Simulation summary

Compound & Symmetry & Case & lab value & Theory & Remark & Result \\
\hline
BaGaAl & P-6m2 & (11-20) surface, 8.9 Å film & - & SCAN+rVV10 & doubtful & density of states within about 0.2 eV of the Fermi energy 0.531 states/eV per atom \\
ScNiSn & P-62m & - & a = 7.202, c = 3.533 Å & r2SCAN & - & cell length a 7.141 Å; cell parameter along the c axis 3.580 Å; density 7.006 g/cm³; mean nearest-neighbour (NN) spacing 2.694 Å; shortest interatomic contact 2.620 Å \\
CsCdAs & - & thin film exposing the (100) face, thickness: approx. 9 Å, indexing: ordered cell, substitution: Sb for outermost As & - & HISS & - & IP 3.30 eV \\
HfTi₃Mn₂ & P4/mmm, tetragonal & - & - & MACE-MPA-0 (machine-learned potential) & - & formation energy per atom -0.16 eV/atom \\